First-principles data

As measured, NiI2 (R-3m) has an ordered moment of 1.6 μB (for Ni, 4.2 K, neutron diffraction). When CdCl2-type nickel diiodide is calculated with rev-vdW-DF2 (remark: not the ground state), the maximum local spin moment is 1.186 μB. We ran DFT-r2SCAN on CaCo3Sn4O12 in Im-3, no. 204 and found that its maximum local spin moment is 2.650 μB. When perovskite rubidium trifluoromanganate is calculated with DFT-PBEsol, the maximum local spin moment is 4.109 μB. When SbVS4 in P-6m2, no. 187 is calculated with DFT-HSE06, the maximum local spin moment is 1.246 μB.